Simulation summary

formula & expt. & method & remark & highest optical phonon frequency at Γ [cm^-1] \\
\hline
tetragonal SrMoO4 & highest zone-centre phonon 886 cm⁻¹ (powder, FT-Raman) & DFT-LDA & without LO-TO splitting & 900 \\